Calculated properties

[PW91] Y₂SrTiO₆ (space group R32): atomic volume = 15.1 A^3/atom
[MACE-MPA-0+D3(BJ) (machine-learned potential)] Ga₃AlAs₄ (space group P3m1), uniaxial strain ε = +1.5% along [0001]: atomic volume = 23.1 A^3/atom
[DFT (PBE)] PtPb₄ (space group P4/nbm): atomic volume = 28.2 A^3/atom [measured: volume 26.55 Å³/atom (diffraction)]
[DFT (PBEsol)] Bi2O2Se (space group I4/mmm), at 4.5 GPa: harmonic average of the effective mass of holes over crystal directions = 0.481 m₀ [measured: Bi2O2Se (I4/mmm) at ambient pressure: hole mass 0.3 m_e (single crystal, transverse, ARPES)]
[MS2] Sn₂CS₂ (space group I4/mmm) (remark: doubtful: it includes the strain energy of another functional's geometry): enthalpy of formation = 0.51 eV per atom
[revPBE] Ta (space group Im-3m): DOS at the Fermi level = 1.314 states/eV per atom, average vF = 6.013 10⁵ m/s, Voigt–Reuss–Hill shear modulus = 69.30 GPa, isotropic Young's modulus in the Voigt–Reuss–Hill (VRH) scheme = 186.1 GPa, c11 = 270.4 GPa, c12 = 160.1 GPa [measured: shear modulus 69.2 GPa (bcc), Young's modulus 186 GPa (body-centered cubic, 298 K), C11 267 GPa (single crystal, 300 K), C12 161 GPa (bcc, single crystal, 298 K)]
[DFT (PBEsol)] Y₂ScGaN₄ (space group Cm) (remark: doubtful): relative permittivity εr (electronic contribution, averaged over directions) = 9.600, long-wavelength index of refraction (isotropic average) = 3.098
[hybrid DFT (HSE06)] cubic BN: calculated electronic band gap = 5.89 eV [measured: band gap 6.4 eV (cubic)]
[r2SCAN+rVV10] VCr2AlO6 (space group R3), -1% biaxial strain in the (0001) plane (remark: not the ground state): magnetization M = 0.80 Bohr magnetons per atom
[PBE+D3(BJ)] double perovskite Cs2AgInF6 (space group Fm-3m): me* = 0.42 m₀
[DFT (PBE)] Ga5As3Sb2 (space group Cm), -3.6% biaxial strain in the (001) plane, other dimensions held: calculated electronic band gap = 0.55 eV [measured: GaAs0.6Sb0.4 (alloy, F-43m): band gap 0.95 eV (298 K, E0 transition; flash-evaporated films and bulk samples, optical measurement)]
[PET-MAD-S 1.6+D3(BJ) (machine-learned potential)] BiScSe₂Te (space group R3m): bulk elastic modulus = 38 GPa
[PET-OMat-S (machine-learned potential)] NiIrCo (space group P3m1), [0001], [112̄0] shear strain component = +1.5%: total energy per atom referenced to zero strain = 0.850 meV/atom, shear stress = 1.470 GPa
[DFT (PBEsol)] HfZrO₃Te, two-dimensional (2D) nanosheet, +2% uniaxial strain along the shortest lattice vector: in-plane lateral strain = -0.303 %
[PET-MAD-S 1.6 (machine-learned potential)] HgZnTe₂ (space group R3m), in the CdZnTe₂ lattice (remark: without LO-TO splitting): highest-frequency Γ mode without LO–TO splitting = 174 cm-1
[optB88-vdW] 1T-TiSSe: atomic volume = 21.0 A^3/atom
[PET-OMat-S (machine-learned potential)] NbWO₅ (space group I4mm), pressurized to 6 GPa: atomic volume = 18.2 A^3/atom
[DFT (PBEsol)] Cr₃P (space group I4̄2m): atomic volume = 11.1 A^3/atom
[DFT (PBEsol)] CdZnO₂ (space group P3m1): enthalpy of formation = -1.19 eV per atom
[PET-MAD-S 1.6+D3(BJ) (machine-learned potential)] MgZn₄S₃Se₂ (space group R3m), -0.8% (0001) biaxial strain: total energy per atom referenced to zero strain = 1.144 meV/atom, avg. in-plane stress (+ = tension) = -1.098 GPa
[DFT (PBEsol)] GaAlO₃ (space group R3c), +3% uniaxial deformation along [0001], cell otherwise fixed: harmonic average of the effective mass of holes over crystal directions = 1.440 m₀, total energy per atom referenced to zero strain = 9.396 meV/atom, uniaxial stress (+ tensile, − compressive) = 11.30 GPa
[DFT (r2SCAN)] PtNiSi (space group F-43m): mean density of states in a window of roughly ±0.2 eV centred on EF = 0.498 states/eV per atom, average vF = 5.768 10⁵ m/s
[DFT (PBEsol)] Ti3C2Si (space group P63/mmc), +0.8% biaxial strain in the (0001) plane: lattice strain perpendicular to the (0001) planes = -0.459 %
[DFT (PBEsol)] SnSb2Se2Te2 (space group R-3m): mean density of states in a window of roughly ±0.2 eV centred on EF = 0.222 states/eV per atom
[GFN1-xTB (tight binding)] Ga₃AlN₄ (space group P3m1), +2.4% (101̄0) biaxial strain: atomic volume = 13.2 A^3/atom
[rVV10] TaMo (space group Cmmm): mean density of states in a window of roughly ±0.2 eV centred on EF = 0.757 states/eV per atom, average vF = 6.268 10⁵ m/s
[DFT (r2SCAN)] MgCdZn₂O₄ (space group P3m1), P3m1-ordered, unlike-pair fraction 40% (remark: doubtful: it includes the strain energy of another functional's geometry): configurational energy relative to the ordered P3m1 structure containing 20% unlike pairs = -3.581 meV/atom
[DFT (PBEsol)] Sn2TiBiO6 (space group Fm-3m): calculated electronic band gap = 0.00 eV
[DFT (PBEsol)] AlGaN₂ (space group P4/mmm), uniaxial strain ε = -0.5% along [110]: total (electronic + ionic) dielectric constant = 30.3
[DFT (PBEsol)] Rb₂K₃Cl₅ (space group C2/m), +1.2% (010) biaxial strain: atomic volume = 27.6 A^3/atom
[DFT (PBEsol)] GeZr₂O₆ (space group I4/mmm): ρ_calc = 6.256 g cm⁻³, average nearest-neighbor distance = 2.148 Å, a-axis length = 3.527 Å, unit cell dimension c = 14.98 Å, ⟨d⟩ from the Ge site to its 8 NNs = 2.127 Å
[DFT (PBEsol)] TiNbCo₃Al₃ (space group P4̄m2): magnetization M = 0.26 Bohr magnetons per atom